{"formula": "InGa₂P₃", "sg": "P3m1", "case": "uniaxial strain ∥ [0001]: -2%", "xc": "HSE06@PBE", "calculated smallest direct gap [eV]": 1.825}
{"formula": "ZrReSe₄", "sg": "P6̄m2", "xc": "PBE+D3(BJ)", "density of states within about 0.2 eV of the Fermi level [states/eV per atom]": 0.612}
{"formula": "Cd₂SSe", "sg": "P4̄m2", "case": "+3% equibiaxial strain in (110)", "xc": "HSE06@PBE", "calculated smallest direct gap [eV]": 1.333}
{"formula": "demicheleite-(Br) (BiSBr)", "case": "-3% equibiaxial strain in (100)", "xc": "PBE+D3(BJ)", "lattice constant a [Å]": 8.359, "lattice constant b [Å]": 3.933, "lattice constant c [Å]": 9.436, "density [g/cm³]": 6.872, "mean distance to the nearest neighbour [Å]": 2.766, "shortest distance from Bi to its first shell of neighbours [Å]": 2.640, "experiment": "BiSBr (Pnma): a = 8.02, b = 4.01, c = 9.7 Å (diffraction, on the paper's own axes); unstrained BiSBr (Pnma): density = 6.83 g/cm³ (298 K, X-ray)"}
{"formula": "TaNbP₂", "sg": "Imm2", "case": "ε_biax = -3% in the (010) plane, all other strains zero", "xc": "PBEsol", "lowest optical phonon at the zone centre (negative if imaginary) [cm⁻¹]": 177.2}
{"formula": "Ti₂CAl", "sg": "R3̄m", "case": "pressure: 2 GPa", "xc": "PBE", "density of states within about 0.2 eV of the Fermi level [states/eV per atom]": 0.367, "mean Fermi velocity [10⁵ m/s]": 3.794}
{"formula": "NbSe2", "case": "sheet, +3% uniaxial strain along a shortest lattice vector, other dimensions held", "xc": "rev-vdW-DF2", "work function [eV]": 5.13}
{"formula": "Sb2O3", "sg": "Fdd2", "case": "on the lattice of Au2O3", "xc": "PBE", "remark": "doubtful", "mean distance to the nearest neighbour [Å]": 2.011}
{"formula": "L21 ZrCu₂Al", "xc": "WC", "volume [Å³/atom]": 14.8}
{"formula": "NaCaI₃", "sg": "Pnma", "xc": "PBEsol", "mean electron mass [m_e]": 0.83}
{"formula": "Eu2CrMnSb4", "sg": "Imm2", "case": "on the lattice of Eu2CrMnBi4", "xc": "PBE", "remark": "doubtful", "net moment [μB/atom]": 0.62}
{"formula": "Mg₂TiGeO₆", "sg": "R3", "xc": "PBE", "mean electron mass [m_e]": 1.36}
{"formula": "covellite CuS", "sg": "P63/mmc", "case": "+3.6% uniaxial strain along [0001]", "xc": "MACE-MPA-0 (machine-learned potential)", "energy relative to the unstrained cell [meV/atom]": 9.836, "uniaxial stress, positive in tension [GPa]": 4.856}
{"formula": "Nb3W2Mo2", "sg": "Fmm2", "case": "+2.25% biaxial strain in the (001) plane, other dimensions held", "xc": "PBEsol", "density of states within about 0.2 eV of the Fermi level [states/eV per atom]": 0.683, "energy relative to the unstrained cell [meV/atom]": 24.82, "mean in-plane stress, positive in tension [GPa]": 11.05}
{"formula": "NiFe₂Co", "sg": "I4/mmm", "xc": "MEAM (force field)", "remark": "doubtful: it relaxed to a cell whose proportions differ from the given one's by over 8%", "bulk modulus [GPa]": 199}
{"formula": "NaZnAs", "sg": "P4/nmm", "case": "+2.25% equibiaxial strain in (001)", "xc": "LDA", "volume [Å³/atom]": 19.5}
{"formula": "Sc₄GaAl₂N₇", "sg": "R3m", "case": "at the lattice parameters of Sc₄InAl₂N₇", "xc": "PBE", "mean distance to the nearest neighbour [Å]": 2.197, "mean distance from the Ga site to its 6 nearest neighbours [Å]": 2.193}
{"formula": "Ni2PAs", "sg": "Amm2", "xc": "PET-OMat-S (machine-learned potential)", "energy of formation [eV/atom]": -0.34}
{"formula": "Mn₃PdSb₁₂", "sg": "P1̄", "xc": "PBE", "lattice constant a [Å]": 8.131, "lattice constant b [Å]": 8.133, "lattice constant c [Å]": 8.135}
{"formula": "PbSb2O6-type SrSb₂O₆", "xc": "HSE06@PBE", "calculated smallest direct gap [eV]": 4.922}
{"formula": "Ta₂NiS₅", "sg": "Cmcm", "case": "+1% equibiaxial strain in (010)", "xc": "PET-OMAD-S+D3(BJ) (machine-learned potential)", "energy relative to the unstrained cell [meV/atom]": 1.774, "mean in-plane stress, positive in tension [GPa]": 1.587}
{"formula": "Tl8C4Te2SeS", "sg": "R3m", "case": "+2% biaxial strain in the (11-20) plane, other dimensions held", "xc": "PBEsol", "mean in-plane stress, positive in tension [GPa]": 1.872}
{"formula": "Ti₂VMn₂Zn₃", "sg": "Amm2", "xc": "PBEsol", "remark": "doubtful", "energy of formation [eV/atom]": -0.06}
{"formula": "Ge₅HfN₈", "sg": "Pm", "xc": "PBEsol", "remark": "doubtful: it includes the strain energy of another functional's geometry", "energy of formation [eV/atom]": -0.38}